Simulation summary

PbSeS (P4/nbm), superlattice with 2/2 periodicity by HSE06 → calculated band gap 0.36 eV
CrMoB3 (C2/m), superlattice with 2/2 periodicity by PBEsol → density 7.016 g/cm^3, mean NN distance 1.935 angstrom, lattice parameter a 18.56 angstrom, lattice constant b 3.079 angstrom, lattice constant c 5.976 angstrom, angle β between the conventional lattice vectors a and c 90.23 °
Sn2Ge2SeSTe2 (Pc), superlattice with 2/2 periodicity by HSE06 → density 5.707 g/cm^3, mean NN distance 2.768 angstrom, lattice parameter a 7.647 angstrom, lattice constant b 8.332 angstrom, lattice constant c 7.207 angstrom, angle β between the conventional lattice vectors a and c 108.3 °
MnMoCo2Ni4 (P4/mmm), superlattice with 1/1 periodicity by PBEsol → density of states within about 0.4 eV of the Fermi energy 0.999 states/eV per atom, spin polarization around the Fermi energy 7.27 %, largest on-site spin moment 3.096 μB, magneto-crystalline anisotropy energy per atom (positive values indicate an easy axis) 0.003 meV/atom, E_MCA/V (easy axis positive) 0.050 MJ/m³, orbital contribution to the magnetic moment of the most magnetic element 0.022 μB
TaNi4Zn (F-43m) by MACE-MPA-0 (machine-learned potential) → polycrystalline shear modulus in the Voigt-Reuss-Hill approximation 90.17 GPa, isotropic Young's modulus in the Voigt–Reuss–Hill (VRH) scheme 236.1 GPa, single-crystal elastic constant C11 298.1 GPa, single-crystal elastic constant C12 160.6 GPa, single-crystal elastic constant C44 108.1 GPa, highest phonon frequency at q = 0 for the cell used in the calculation 374.9 1/cm
ScNi (Pm-3m) by LDA → density of states within about 0.4 eV of the Fermi energy 0.700 states/eV per atom
SrCaAu2Bi2 (P3m1), superlattice with 2/2 periodicity by OFR2 (remark: doubtful: it includes the strain energy of another functional's geometry) → formation energy from the elements -0.74 eV/atom
WPt2Co (Ama2) by r2SCAN → density 18.42 g/cm^3, mean NN distance 2.615 angstrom, lattice parameter a 4.455 angstrom, lattice constant b 9.377 angstrom, lattice constant c 5.463 angstrom, mean Pt–neighbor distance (12 nearest neighbors) 2.733 angstrom
bismuth oxide (P-3m1) by SevenNet-0 (machine-learned potential) → average volume per atom 15.7 Å^3/atom; vs experimental value: Bi2O3 (P-421c): volume 16.88 Å³/atom (diffraction)
PtSi2 (Fm-3m) by PBEsol → calculated band gap 0.00 eV
Ta6FeRu (C2/m), superlattice with 2/2 periodicity by HSE06 → density of states within about 0.4 eV of the Fermi energy 0.499 states/eV per atom
Y4C2SeS (R3m), superlattice with 2/2 periodicity by GW (G0W0 from PBE) → calculated band gap 0.71 eV
Ga2SSe2 (I41md) by PBEsol → E_onset (α = 10 μm⁻¹) 2.917 eV, reflectance R at λ = 589 nm 24.20 %, refractive index at 589 nm 2.931, k at 589 nm 0.115, refractive index at 193 nm 1.779, k at 193 nm 2.125
W6SnPb (F4132), 2 + 2 superlattice by PET-OMAD-S (machine-learned potential) → average volume per atom 16.8 Å^3/atom
Co2Zn2SnGe (Amm2), 1 + 1 superlattice by MACE-MPA-0 (machine-learned potential) → average volume per atom 16.0 Å^3/atom
Au2InSn (P-6m2), superlattice with 1/1 periodicity by r2SCAN → density 11.60 g/cm^3, mean NN distance 2.830 angstrom, lattice parameter a 4.285 angstrom, lattice constant c 5.649 angstrom, mean Sn–neighbor distance (6 nearest neighbors) 2.852 angstrom, mean In–neighbor distance (6 nearest neighbors) 2.846 angstrom
Ir3Sn (Pm-3m) by RPA@r2SCAN → formation energy from the elements -0.03 eV/atom
Cr4AlGa (P4/mmm), superlattice with 1/1 periodicity by r2SCAN (remark: doubtful) → Debye temperature from elastic constants 567.4 K
Heusler MnCo2Ge by WC → average volume per atom 11.4 Å^3/atom
silicon disulfide, 2D form, bilayer, 180° twist, S on top of S by rVV10 → electron affinity χ 5.36 eV
Ti2Si (P4/nmm) by LDA → formation energy from the elements -0.70 eV/atom
Ba2ZnHgO4 (P21/m), superlattice with 2/2 periodicity by HSE06 → E_onset (α = 10 μm⁻¹) 4.543 eV, reflectance R at λ = 589 nm 8.948 %, refractive index at 589 nm 1.854, k at 589 nm 0.000, refractive index at 193 nm 2.126, k at 193 nm 0.769
HgGeBi2 (I-42d) by r2SCAN → average volume per atom 35.1 Å^3/atom
Nb2Cd3Ir3 (R-3m), 2 + 2 superlattice by optPBE-vdW → formation energy from the elements -0.08 eV/atom